Calculated properties

- B2 PdCu [Pm-3m]: PBEsol electron-phonon resistivity at 300 K 4.4 μΩ-cm [measured: resistivity = 5.48 μΩ cm (polycrystal, 295 K, resistometry)]
- rock-salt NaBr [Fm-3m], +2% uniaxial strain along [001]: MACE-MPA-0 (machine-learned potential) cell volume per atom 27.9 Å3/atom [measured: unstrained NaBr (Fm-3m): volume = 26.64 Å³/atom (diffraction)]